{"formula": "Cd4S2SeTe", "sg": "P3m1", "xc": "AM05", "volume [Å³ per atom]": 28.2}
{"formula": "Pt2SSe4TaTe", "sg": "Cm", "xc": "HSE", "computed band gap [eV]": 0.00}
{"formula": "In6NP3Sb2", "sg": "P3m1", "xc": "TASK", "density of states within about 0.4 eV of the Fermi level [states/eV per atom]": 0.077}
{"formula": "ZrNi2Hg3", "sg": "P6/mmm", "xc": "vdW-DF2", "formation energy [eV per atom]": 0.55}
{"formula": "GeMn2Pd4Si", "sg": "Amm2", "case": "magnetic moments reversed on every other (100) plane", "xc": "r²SCAN", "remark": "doubtful: it includes the strain energy of another functional's geometry", "energy relative to the ferromagnetic start [meV per Mn atom]": 31.09}
{"formula": "C4H6N4O3Se2", "sg": "P-1", "case": "under 1 GPa", "xc": "CHGNet 0.3.0+D3(BJ) (machine-learned potential)", "volume [Å³ per atom]": 10.1}
{"formula": "Au4PdU", "sg": "F-43m", "xc": "vdW-DF-cx", "computed band gap [eV]": 0.00}
{"formula": "Pt3Ta", "sg": "I4/mmm", "measured": "Pt3Ta (Pmmn): volume = 15.39 Å³/atom (diffraction)", "xc": "MACE-MPA-0 (machine-learned potential)", "volume [Å³ per atom]": 15.9}